Computed values

MnFe3Ga4 (P4/mmm) | PBEsol | bulk modulus K 185 GPa
BaIrRhO6 (P312), at 8 GPa | vdW-DF-C09 (remark: doubtful: the average over energy may be far from the value at the Fermi level itself, and can even change the other way) | density of states N(E) averaged over approximately E_F ± 0.2 eV 0.587 states/eV per atom
TiCo (Pm-3m), -1.2% uniaxial strain along [111] | GW (G0W0 from PBEsol) | calculated band-gap energy 0.00 eV [expt.: unstrained TiCo (Pm-3m): band gap 0 eV (a metal, no gap)]
W2RuPt (Pmmm) | MACE-MPA-0 (machine-learned potential) | bulk modulus K 306 GPa
Ta4IrRhCo2 (Amm2) | BEEF-vdW | density of states N(E) averaged over approximately E_F ± 0.2 eV 0.943 states/eV per atom
K2Ga2As3 (P2_1/c), [100] axis strained uniaxially by +2.25% | AM05 | calculated band-gap energy 1.07 eV
SnNi3S4 (P-43m) | LDA | formation energy from the elements -0.20 eV per atom
Sr2CdZnO2Se2 (P3m1) | HSE06 | CBM effective mass 0.22 mₑ
KAg3CdC6N6 (P312), biaxial ε_∥ = +1.5%, (0001) plane | LDA | calculated band-gap energy 2.29 eV
BaIr2In9 (P6/mmm) | PBEsol | average volume per atom 24.3 Å³ per atom [expt.: volume 24.16 Å³/atom (293 K, diffraction)]
InAl4As4Sb (I-4m2) | vdW-DF-cx | calculated minimum direct band gap 0.974 eV
CSi3 (P-4m2) | PBEsol | density of states N(E) averaged over approximately E_F ± 0.2 eV 0.155 states/eV per atom | Fermi-surface average of v_F 4.148 10⁵ m/s